Calculated properties

A sheet of TiMoTe4 was studied in GGA-PBEsol (remark: doubtful), where its electron work function equals 4.89 eV.
Within GFN1-xTB (tight binding), monoclinic TaW3S8 in Cm, #8 (under biaxial strain of +1% in the (100) plane) is found to have an atomic volume of 16.9 Å³/atom.
monoclinic Si3CO8 in C2/m, #12 was studied in optB86b-vdW, where its hole effective mass (harmonic mean over directions) equals 1.579 m0.
Within r²SCAN, monoclinic GaAl2P2As in Cm, #8 is found to have a calculated min. direct gap of 1.947 eV.
monoclinic ordered Al1.5Ga0.5O3 in Cm, #8 (under biaxial strain of -4.5% in the (010) plane) was studied in GGA-PBEsol, where its strain energy equals 52.15 meV atom⁻¹ and its average in-plane normal stress (+ tensile, − compressive) equals -19.59 GPa.
hcp Ru (under biaxial strain of +2% in the (0001) plane) was studied in EAM (force field), where its atomic volume equals 14.2 Å³/atom. Measurements on unstrained Ru (P63/mmc) find a volume of 13.57 Å³/atom (diffraction).
Within PBE+D3, tetragonal ordered InAs0.5Sb0.5 in P-4m2, #115 is found to have an atomic volume of 32.4 Å³/atom.
TiMoRu2 in P4/mmm was studied in GGA-PBE, where its density of states within about 0.2 eV of the Fermi energy equals 0.777 states/eV per atom, its average vF equals 4.240 10⁵ m/s, its arithmetic mean of the Voigt and Reuss shear moduli equals 103.6 GPa, its aggregate Young's modulus Y (VRH) equals 272.5 GPa, its c11 equals 414.2 GPa and its c12 equals 133.6 GPa.